Computed values

[PBEsol] Co3Se4 (C2/m), (001) surface, 5.3 Å film: surface energy per unit area = 1.0 J/m²
[MACE-MPA-0 (machine-learned potential)] SnSi₂Ge₃ (P3m1, trigonal) (remark: without LO-TO splitting): highest Γ-point phonon frequency = 389 1/cm
[PBE] Mo (molybdenum) (Im3̄m, cubic), (110) face, 6.7 Å thick film: surface energy per unit area = 2.9 J/m²; vs experimental value: Mo (bcc, Im-3m): mean surface energy 2.2 J/m²
[PBEsol] NiNbO₄(010) slab (P2/c, monoclinic), 10.9 Å thick film: net magnetization = 0.2 μ_B/atom
[PET-OMat-S (machine-learned potential)] Mg₃La₃Tl₂Ga (P6̄, hexagonal): formation energy per atom = -0.4 eV/atom
[PBEsol] NaLiTaNbO₆ (R3, rhombohedral): bulk modulus K = 107 GPa
[PBEsol] CaZrSi₂ (Amm2, orthorhombic): DOS at the Fermi level = 0.470 states/eV per atom, Fermi-surface average of v_F = 4.147 10⁵ m/s
[HSE06] WSe2, sheet: valence band maximum below the vacuum level = 5.5 eV
[PBEsol] w-boron nitride(101̄0) slab, 19.9 Å thick film: electron affinity χ = 2.7 eV; vs experimental value: BN (cubic, F-43m): electron affinity -0.3 eV
[HSE06@PBE] SiGe(112̄0) slab (P3m1, trigonal), H-capped slab of thickness 5.9 Å: valence band maximum below the vacuum level = 5.1 eV
[r²SCAN+D4] SrCu₂Sb₂(100) slab (P4/nmm, tetragonal), 6.8 Å thick film (remark: doubtful: it includes the strain energy of another functional's geometry): surface energy per unit area = 0.7 J/m²
[PBEsol] 3C-aluminium nitride(110) slab, 7.7 Å thick film: valence band maximum below the vacuum level = 5.5 eV; vs experimental value: AlN (P63mc): ionisation energy 9.5 eV (air-exposed epitaxial film, unchanged after sputter and anneal, synchrotron ARUPS)
[PBE] NiAgAl₂(112̄0) slab (R3m, rhombohedral), 8.6 Å thick film: mean nearest-neighbor separation = 2.532 Å, slab thickness d between the centres of the outermost atoms = 7.212 Å, minimum atomic pair distance r_min = 2.299 Å
[PBEsol] CoPd, thin (001)-oriented layer, thickness ≈ 9 Å, indexed as {311} in the underlying cubic cell, Rh substituted for the outermost Pd: net magnetization = 1.3 μ_B/atom
[r2SCAN] half-Heusler yttrium platinum antimonide(110) slab, 9.2 Å thick film: mean nearest-neighbor separation = 2.754 Å, slab thickness d between the centres of the outermost atoms = 7.236 Å, minimum atomic pair distance r_min = 2.681 Å
[SCAN] Hg3S2Te (P3m1), (11-20) surface, 8.8 Å film: electron affinity χ = 4.6 eV
[PBE] MnP-type nickel monogermanide(010) slab, 5.2 Å thick film: surface energy per unit area = 1.4 J/m²
[r2SCAN] wurtzite lithium fluoride, O dopant on a F site, substitution level 1/18: unit-cell parameter a = 3.111 Å, cell parameter along the c axis = 4.695 Å, average of the 4 shortest interatomic distances from the doping site = 1.942 Å, volume change per atom = 0.544 %
[PBE+D3(BJ)] WS2 (P63/mmc): atomic volume = 17 Å^3/atom; vs experimental value: volume 17.68 Å³/atom (diffraction)
[PBEsol] Sc₂CO(112̄0) slab (P6̄m2, hexagonal), 3.8 Å thick film: surface energy per unit area = 1.3 J/m²
[HSE03] WVS3Se (P3m1): maximum spin magnetic moment on a single atom = 0.999 Bohr magnetons
[PBE] LiBC (lithium borocarbide) (P6₃/mmc, hexagonal), neutral B antisite on the C site, 54-site supercell: mean outward displacement of first-shell atoms from the defect site = 0.070 Å, maximum host-atom displacement = 0.070 Å
[HSE06] Li2AgCl3 (Immm), (010) surface, 7.9 Å film: electron affinity χ = 2.2 eV
[HSEsol] MgZnO₂(010) slab (C2/m, monoclinic), 6.0 Å thick film: calculated band gap = 2.6 eV; vs experimental value: MgZnO2 (alloy, P63mc): band gap 4.5 eV (film)